[r2SCAN+rVV10] monoclinic MnLi2O3: energy of formation = -2.30 eV per atom [experiment: formation enthalpy -1230 kJ/mol (powder, quoted experimental value)]
[RPBE] Pd3IrSb4 (No. 164), (10-10)-oriented surface: adsorption energy of H by RPBE = -0.20 eV
[r2SCAN meta-GGA] Ti2Hf5NaSi7Te7 (No. 12): density = 6.58 g/cm³, energy above competing phases = 41 meV/atom, cohesive energy = 4.90 eV/atom, states at Fermi level = 0.30 per eV per atom
[r2SCAN meta-GGA] GaCo15Zn7CaS32 (No. 160): shear modulus = 56 GPa, Young's modulus = 143 GPa
[r2SCAN meta-GGA] ordered SrTe0.5Se0.5 (No. 166): volume = 34.2 Å³ per atom
[r2SCAN meta-GGA] Be10AlCl3F20 (C2): net moment = 0.00 μB per atom
[r2SCAN+U] V4TiMnO14 (No. 148): calculated least direct gap = 1.97 eV
[HSE06 hybrid DFT] K3AgMg4(AsO4)2(PO4)2·4H2O (No. 1): volume = 11.6 Å³ per atom
[r2SCAN meta-GGA] InReTaTi (No. 129): volume = 18.1 Å³ per atom
[r2SCAN meta-GGA] NaBa8Sr6Gd(O2)16 (P1): shear modulus = 33 GPa, Young's modulus = 87 GPa
[r2SCAN+rVV10] NaSbO3·H2O (No. 12): density = 4.01 g/cm³, energy above competing phases = 5 meV/atom, cohesive energy = 4.04 eV/atom
[HSE06 hybrid DFT] Sn23Sr7Sb2O32 (No. 1): calculated band gap with spin-orbit coupling = 0.65 eV, density = 5.61 g/cm³, energy above competing phases = 118 meV/atom
[r2SCAN meta-GGA] Ta4V2Ni16Ge7 (I4/mmm): volume = 12.5 Å³ per atom
[PBEsol ΔSCF, scaled to measurement] Cs2BaCaH6 (Fm-3m): estimated energy of Ce³⁺'s lowest 4f-5d absorption = 2.17 eV
[r2SCAN meta-GGA] PdPbSn (Cmce): calculated band gap = 0.00 eV
[r2SCAN meta-GGA] PdIr5Ta2 (No. 123), (113)-oriented surface: work function = 4.91 eV